S4Se2Si4Sn (I-4m2) was studied in HSE, where its calculated band gap equals 2.76 eV.
Within DD-r2SCANH with spin-orbit coupling, AsNOTh2 (Cmme) is found to have a calculated band gap of 1.29 eV.
MnSbF8 (C2) was studied in r2SCANh, where its calculated band gap equals 3.87 eV.
Li2GeO3 (lithium metagermanate) (Cmc21) was studied in r²SCAN, where its calculated band gap equals 4.48 eV. When it is measured, the optical gap is 6.0 eV.
Within HSE, Pb2ZnF6 (P-3m1) is found to have a calculated band gap of 5.60 eV.
the rubidium gold chloride RbAuCl2 (P4/mmm) was studied in r2SCAN+rVV10, where its calculated band gap equals 3.26 eV.
Within PBE0, the calcium zirconium titanium fluoride Ca6Zr5TiF36 (C2/m) is found to have a calculated band gap of 8.02 eV.
Within r2SCAN+rVV10, the titanium niobium sulfide TiNbS4 (C2/m) is found to have a calculated band gap of 0.00 eV.
Within HSE, the rubidium rhenium gold arsenide Rb3Re3AuAs3 (P63/m) is found to have a calculated band gap of 0.00 eV.
Within r2SCAN+rVV10, AcBiPo (I4/mmm) is found to have a calculated band gap of 0.00 eV.
Within HSE, Tl2AgBSe4 (Cm) is found to have a calculated band gap of 1.39 eV.
Cl6Rb2Sb (P4/mmm) was studied in HSE, where its calculated band gap equals 0.00 eV.